formula; space group; case; theory; result; measured
CaYMnH6; F-43m; -; DFT (PBE); "density 3.74 g/cm³; energy above competing phases -48 meV/atom; cohesive energy 3.16 eV/atom"; -
MnTcO3; R32; -; r²SCAN+U; "largest atomic moment 4.09 μB; magnetisation 0.00 T; lead of parallel spins over the best other order -187 meV per magnetic atom"; -
KSrAs; P4/nmm; -; hybrid DFT (HSE06); calculated band gap 1.54 eV; -
AgAuF4; C2/m; -; DFT (r2SCAN); net magnetic moment 0.00 μB per atom; -
RbTlSe; Pnma; -; r²SCAN+rVV10; net magnetic moment 0.00 μB per atom; -
Rb2LiSn4; P422; -; DFT (PBE); "density 3.83 g/cm³; energy above competing phases 167 meV/atom; cohesive energy 2.40 eV/atom; states at Fermi level 0.40 per eV per atom"; -
Ba2TiReO6; Fm-3m; -; r²SCAN+U; density 7.73 g/cm³; -
SrTh2I6; P-3m1; -; r²SCAN+rVV10; volume 38.9 Å³ per atom; -
wurtzite CuH; -; -; DFT (r2SCAN); volume 7.9 Å³ per atom; volume = 8.36 Å³/atom (diffraction)
TiFeAs; Pnma; -; DFT (PBE); net magnetic moment 0.00 μB per atom; -
Li5Mn6N6; C222; -; DFT (r2SCAN); net magnetic moment 0.00 μB per atom; -
Nb3B2; P4/mbm; -; DFT (r2SCAN); "density 7.86 g/cm³; energy above competing phases -32 meV/atom; cohesive energy 7.05 eV/atom; states at Fermi level 0.27 per eV per atom"; density = 7.95 g/cm³ (tetragonal, theoretical density from lattice)
pyrochlore Ca2Ru2O7; -; -; DFT (r2SCAN); "spin polarisation of a current along its best direction 0.0 %; largest altermagnetic splitting 0.00 eV; mean altermagnetic splitting 0.000 eV; lead of the best altermagnetic order over the best other -5.7 meV per magnetic atom"; -
RbGd2F7; C2/c; -; DFT (PBE); calculated band gap 4.58 eV; -
NpReB4; Cmmm; no spin; DFT (r2SCAN); calculated band gap 0.00 eV; -
NbB; I41/amd; -; the RPA on formation and cohesion (on PBEsol's orbitals); formation energy by the RPA -0.83 eV per atom; -
CrO(SO4); P-1; -; r²SCAN+U; density 3.38 g/cm³; -
BeB3O5F; P1; -; DFT (PBE); net magnetic moment 0.00 μB per atom; -
RhSi; P21/c; -; DFT (r2SCAN); formation energy -0.82 eV per atom; RhSi (P213): formation enthalpy = -122.17 kJ/mol
pyrite-type PtO2; -; -; r²SCAN+rVV10; net magnetic moment 0.00 μB per atom; -
U3Co3Sb4; I-43d; -; DFT (PBE); net magnetic moment 0.30 μB per atom; -
Li4ZrTiN4; Pmm2; -; hybrid DFT (HSE06); "calculated least direct gap 3.08 eV; density 3.27 g/cm³; energy above competing phases 67 meV/atom"; -
Cu2Sb-type MnAlGe; P4/nmm; -; r²SCAN+rVV10; net magnetic moment 0.79 μB per atom; saturation moment per atom = 0.567 μB (Cu2Sb type, spontaneous moment)
Rh3BeCd; Pm-3m; -; DFT (r2SCAN); net magnetic moment 0.00 μB per atom; -